Simulation summary

CdI2-type hafnium ditelluride
functional: vdW-DF2
longitudinal acoustic velocity (v$_{L}$): 2.47 km s⁻¹
shear-wave speed: 1.45 km s⁻¹
Debye temperature: 135 K

grossular (Al$_{2}$Ca$_{3}$Si$_{3}$O$_{12}$)
functional: B3LYP
Debye temperature: 816 K
measured: Debye temperature = 824 K (grossular garnet, 300 K)

D024 HfPd3 (space group P63/mmc)
functional: revPBE
unit-cell edge length a: 5.700 Å
c-axis length: 9.356 Å
measured: a = 5.606, c = 9.211 Å (TiNi3 type)

anatase titanium dioxide
functional: revPBE
unit-cell edge length a: 3.817 Å
c-axis length: 9.775 Å
measured: a = 3.78, c = 9.51 Å (anatase, 300 K)

B3 aluminum antimonide
functional: r2SCAN+rVV10
static k value: 11.3
measured: static permittivity = 11 (300 K)

xenotime-type scandium phosphate
functional: PBEsol
unit-cell edge length a: 6.586 Å
c-axis length: 5.777 Å
measured: a = 6.574, c = 5.791 Å (zircon)

Mg$_{10}$Si$_{3}$O$_{18}$H$_{4}$ (space group Pnn2, No. 34)
functional: HSEsol
calculated band gap E$_{g}$: 7.19 eV

Li$_{2}$GeO$_{3}$ (lithium metagermanate) (space group Cmc2$_{1}$, No. 36)
functional: r2SCAN+rVV10
remark: without LO-TO splitting
highest optical phonon frequency at Γ: 813 cm^-1

HgGdCsSe$_{3}$ (space group Cmcm, No. 63)
functional: r2SCANh
local spin moment on Gd: 7.02 μB

chalcopyrite silver indium selenide (space group I-42d, No. 122)
functional: HSE06+D3
calculated minimum direct band gap: 1.00 eV
measured: band gap = 1.23 eV (approximate)

calcite-type iron borate
functional: r2SCAN+U
atomic volume: 9.0 Å3/atom
measured: volume = 8.95 Å³/atom (diffraction)

Heusler InTiPd$_{2}$
functional: r2SCAN+D3
unit-cell edge length a: 6.364 Å
measured: a = 6.365 Å

Mo$_{3}$Sb$_{7}$ (molybdenum antimonide) (space group Im-3m, No. 229)
functional: rev-vdW-DF2
atomic volume: 22.3 Å3/atom

BiTl$_{2}$P$_{2}$S$_{7}$ (space group C2/c, No. 15)
functional: r2SCAN0
unit-cell edge length a: 23.236 Å
lattice parameter b: 6.764 Å
c-axis length: 18.947 Å
β: 120.71 deg

alpha-manganese molybdate
functional: r2SCAN+rVV10
unit-cell edge length a: 10.438 Å
lattice parameter b: 9.420 Å
c-axis length: 7.122 Å
β: 107.04 deg
measured: a = 10.469, b = 9.516, c = 7.143 Å (single crystal, single-crystal X-ray diffraction, on the paper's own axes)

orthorhombic perovskite samarium orthoferrite
functional: RPBE
atomic volume: 12.2 Å3/atom
measured: volume = 11.64 Å³/atom (296 K, diffraction)